DFT results

Calculations on B1 strontium selenide with GW (G0W0 from LDA) yield a theoretical E$_g$ of 3.3 eV. In experiments on it, the band gap is 3.81 eV (NaCl type, single crystal, 2 K, indirect, X conduction band to Γ valence band).
Calculations on InGa$_2$AlO$_6$ (indium gallium aluminum oxide) (R3, #146) (+1% axial strain in the [0001] direction) with HSE06@PBE yield a theoretical E$_g$ of 4.0 eV.
With GGA-PBE, we obtain for LiSbOTe (R3m, #160) a theoretical E$_g$ of 0.6 eV.
Calculations on TaNbSe2Te2 (P-6m2) with LDA yield a theoretical E$_g$ of 0.0 eV.
Calculations on La$_2$Mn$_3$AuSi$_4$ (lanthanum manganese gold silicide) (P$\bar{4}$m2, #115) ((001) biaxial strain, ε$_∥$ = +1.5%, ε$_⊥$ = 0) with LDA yield a theoretical E$_g$ of 0.0 eV.
With GGA-PBE, we obtain for GaAlN$_2$ (gallium aluminum nitride) (P3m1, #156) ((0001)-plane biaxial strain: +2%) a theoretical E$_g$ of 2.4 eV.
With r²SCAN, we obtain for YAlN$_2$ (yttrium aluminum nitride) (P$\bar{4}$m2, #115) a theoretical E$_g$ of 1.3 eV.
Calculations on WMoS4 (P-6m2) (+1.2% uniaxial strain along [11-20]) with revPBE yield a theoretical E$_g$ of 0.8 eV. Experiment gives unstrained WMoS4 (alloy, P63/mmc) a band gap of 1.4 eV (photoluminescence at ambient conditions).
Calculations on InGaP$_2$ (indium gallium phosphide) (Pmn2$_1$, #31) with MS2 yield a theoretical E$_g$ of 1.6 eV. When Ga0.5In0.5P (alloy, F-43m) is measured, the band gap is 1.85 eV (direct).
Calculations on Zr$_3$GeO$_8$ (Pmmm, #47) (+3% axial strain in the [010] direction) with GGA-PBE yield a theoretical E$_g$ of 1.2 eV.
With LDA, we obtain for cubic caesium lead iodide (under 2 GPa) a theoretical E$_g$ of 0.7 eV.
Calculations on Zn$_4$S$_3$Se (Pm, #6) with HSE06@PBE yield a theoretical E$_g$ of 3.0 eV.